{"compound": "NiAs-type aluminium phosphide", "space_group": "P6_3/mmc, hexagonal", "system": "(11-20) face, thickness t = 7.2 Å", "method": "HSE06", "theoretical bandgap [eV]": 0.31, "measured": "bulk AlP (F-43m): band gap = 2.52 eV"}
{"compound": "tetragonal La2Sb", "space_group": "P4/nmm, tetragonal", "system": "(0 0 1) face, thickness t = 9.0 Å", "method": "HSE06", "theoretical bandgap [eV]": 0.00, "measured": "bulk La2Sb (I4/mmm): band gap = 0 eV (a metal, no gap)"}
{"compound": "β-bismuth fluoride", "system": "(1 0 0) face, thickness t = 6.5 Å", "method": "AM05", "remark": "doubtful: it includes the strain energy of another functional's geometry", "specific surface energy [J m-2]": 0.68}
{"compound": "trigonal Sc9In3N2", "space_group": "P-3m1, trigonal", "system": "lead on the indium site (site 2 of 2), 1-in-6 replacement", "method": "LDA", "remark": "doubtful: it includes the strain energy of another functional's geometry", "substitution energy E_sub [eV]": 0.10}
{"compound": "rhombohedral silver indium diselenide", "space_group": "R-3m, rhombohedral", "system": "bismuth on the selenium site, 12.5% Bi-doped", "method": "BEEF-vdW", "density of states within about 0.4 eV of the Fermi energy [states/eV per atom]": 0.325}
{"compound": "tetragonal Pb4SSe2Te", "space_group": "P4/mmm, tetragonal", "system": "(1 1 0) face, thickness t = 15.4 Å", "method": "HISS+SOC", "E_vac − E_CBM [eV]": 4.38}
{"compound": "monoclinic Ba2Cu2Cd2S5", "space_group": "C2/m, monoclinic", "system": "(1 0 0) face, thickness t = 6.6 Å", "method": "HISS+SOC", "theoretical minimum direct band gap [eV]": 2.502, "measured": "bulk Ba2Cu2Cd2S5 (C2/m): band gap = 2.21 eV (UV-vis diffuse reflectance)"}
{"compound": "Ti4GaC2S", "space_group": "P-6m2", "system": "neutral S vacancy, 32-atom cell", "method": "r2SCAN", "average outward breathing displacement of the defect's nearest neighbours [Å]": 0.013, "maximum host-atom displacement [Å]": 0.043}
{"compound": "Mg2SeI2", "system": "tellurium on the selenium site in a sheet, 1-in-7 replacement", "method": "WC", "IP [eV]": 6.14}
{"compound": "Hf3MoRu2", "space_group": "P4/mmm", "method": "MACE-MPA-0 (machine-learned potential)", "remark": "without LO-TO splitting", "maximum zone-center phonon frequency (no LO-TO splitting) [1/cm]": 210}
{"compound": "tetragonal Hf5Ru3", "space_group": "P4/mmm, tetragonal", "system": "iridium on the ruthenium site (site 1 of 2), 1-in-12 replacement", "method": "PET-OMAD-S (machine-learned potential)", "substitution energy E_sub [eV]": -0.62}
{"compound": "monoclinic Na9Ag3Sb4O16", "space_group": "P2, monoclinic", "method": "PBEsol", "remark": "doubtful: the cell and its end members may not have kept one structure", "formation energy referenced to the P4122 phases of Ag3SbO4 and Na3SbO4 [meV per atom]": 1.631}